{"compound": "Li6Sr4TaNbN8", "space_group": "C2", "method": "DFT-HSE06", "calculated minimum direct band gap [eV]": 3.906, "median energy of optical excitations [eV]": 7.049}
{"compound": "ordered MnSn₀.₅Ge₀.₅", "space_group": "I4mm", "system": "+1% (001) biaxial strain", "method": "r2SCAN-L", "mean atomic volume [Å³/atom]": 15.3}
{"compound": "C₁₂H₁₄Cl₂N₂O₈", "space_group": "P-1", "system": "under an applied pressure of 1.5 GPa", "method": "G0W0+BSE", "binding energy of the first direct exciton [eV]": 1.104, "E_X (lowest bright state) [eV]": 5.061, "RI at 589 nm (incl. excitons)": 1.687}
{"compound": "AlB3P3As", "space_group": "Cm", "method": "DFT-r2SCAN", "remark": "doubtful", "CBM effective mass [m₀]": 0.35}
{"compound": "Mn₂Sc", "space_group": "Fd-3m", "system": "in the ScOs₂ lattice", "method": "PBEsol+DMFT", "calculated band gap [eV]": 0.00}
{"compound": "beta-InSe", "system": "uniaxial strain ε = +1% along [0001]", "experimental value": "unstrained InSe (P63/mmc): band gap 1.27 eV (300 K, optical absorption)", "method": "HSE06+D3", "calculated band gap [eV]": 1.34}
{"compound": "Cd2STe", "space_group": "R3m", "system": "R3m order with 12% unlike pairs", "method": "DFT-PBEsol", "remark": "doubtful: it includes the strain energy of another functional's geometry", "heat of formation [eV atom⁻¹]": -0.42}
{"compound": "chalcopyrite As₂CdSi", "system": "uniaxial strain ε = +1% along [001]", "method": "DFT-PBEsol", "CBM effective mass [m₀]": 0.05}